Calculations on bismuth-I with hybrid DFT (HSE06) yield an average volume per atom of 36.0 Å3/atom. In the lab, it shows a volume of 35.07 Å³/atom (78 K, diffraction).
Calculations on Mg2ScAg [P4mm] with hybrid DFT (HSE06) yield an average DOS within approximately ±0.2 eV of the Fermi level of 0.379 states/eV per atom and an average electron speed at the Fermi level of 6.834 10⁵ m/s.
With r2SCAN+D3(BJ)-ATM, we obtain for CaTlO6Br [P312] a relative permittivity ε_r (electronic contribution, averaged over directions) of 4.028 and a zero-frequency electronic refractive index (directional average) of 2.007.
With DFT (r2SCAN), we obtain for Nb3Sc2Zn [P4/mmm] a calculated density of 6.387 g/cc, a mean nearest-neighbour (NN) spacing of 2.841 Å, a cell parameter a of 2.860 Å, a unit-cell parameter c of 13.80 Å and an average Nb-site bond length (12 nearest neighbors) of 2.997 Å.
With MACE-MPA-0 (machine-learned potential), we obtain for CaMgZn2Al [I-4m2] an enthalpy of formation of -0.23 eV atom⁻¹.
With DFT (LDA), we obtain for Ru3GeSi2 [P4/mmm] a calculated E_gap of 0.00 eV.
With DFT (PBEsol), we obtain for Hf5Cd [P4/mmm] (-1% [100] uniaxial strain) an average volume per atom of 21.2 Å3/atom.
With DFT (r2SCAN), we obtain for Mg2Hg5S7 [R3m] (+1.5% shear strain between [0001] and [1-100]) a lowest q = 0 optical phonon frequency ν_opt (minus sign if imaginary) of 15.61 cm^-1.